Computed values

According to PET-OMAD-S+D3(BJ) (machine-learned potential), In4TeSeS2 (P3m1) (remark: without LO-TO splitting) has a highest Γ-point phonon frequency of 270 cm⁻¹.
According to PET-OMAD-S (machine-learned potential), Hf3Si3N8 (P-6) (remark: without LO-TO splitting) has a highest Γ-point phonon frequency of 955 cm⁻¹.
At the SevenNet-0 (machine-learned potential) level, ScBi3O6 (P3m1) (remark: without LO-TO splitting) shows a highest Γ-point phonon frequency of 562 cm⁻¹.
At the PET-OMAD-S (machine-learned potential) level, Be2NaGe2 (P4/nmm) (remark: without LO-TO splitting) shows a highest Γ-point phonon frequency of 546 cm⁻¹.
According to revPBE, Cd2SSe (P-4m2) (on the lattice of Hg2SSe) (remark: without LO-TO splitting) has a highest Γ-point phonon frequency of 218 cm⁻¹.
According to AM05, greenockite (cadmium(II) sulfide) (+3% uniaxial strain parallel to [11-20]) (remark: without LO-TO splitting) has a highest Γ-point phonon frequency of 289 cm⁻¹. Experiment gives CdS (F-43m) a highest zone-centre phonon of 246 cm⁻¹ (film, 4.1 nm, 100 K, in situ resonant Raman).
According to PET-OMat-S+D3(BJ) (machine-learned potential), Al3Sc2B3N8 (Pm) (remark: without LO-TO splitting) has a highest Γ-point phonon frequency of 1054 cm⁻¹.
At the PBE level, chalcopyrite magnesium silicon diphosphide (I-42d) (remark: without LO-TO splitting) shows a highest Γ-point phonon frequency of 465 cm⁻¹.
At the rigid-ion Morse (force field) level, ordered Sn0.5Si0.5O2 (R-3m) (remark: without LO-TO splitting) shows a highest Γ-point phonon frequency of 1100 cm⁻¹.
According to PET-OMAD-S (machine-learned potential), ordered W2Si0.5Ge2.5 (Imm2) (remark: without LO-TO splitting) has a highest Γ-point phonon frequency of 350 cm⁻¹.
According to PBEsol, Cs2SnI6 (Fm-3m) (+2% uniaxial strain along [001]) (remark: without LO-TO splitting) has a highest Γ-point phonon frequency of 158 cm⁻¹.
According to PBEsol, Zn3S2Se (Imm2) (remark: without LO-TO splitting) has a highest Γ-point phonon frequency of 325 cm⁻¹.
According to PBE, AlV (P4/mmm) (remark: without LO-TO splitting) has a highest Γ-point phonon frequency of 323 cm⁻¹.
According to PBEsol, WNb3 (Pmma) (remark: without LO-TO splitting) has a highest Γ-point phonon frequency of 248 cm⁻¹.
According to vdW-DF-cx, ordered Mg0.5Zn0.5O (P4/mmm) ((001) in-plane biaxial strain of -1.5%) (remark: without LO-TO splitting) has a highest Γ-point phonon frequency of 473 cm⁻¹.
According to MACE-MPA-0 (machine-learned potential), ordered Sn0.125Si0.875 (P-43m) (remark: without LO-TO splitting) has a highest Γ-point phonon frequency of 418 cm⁻¹.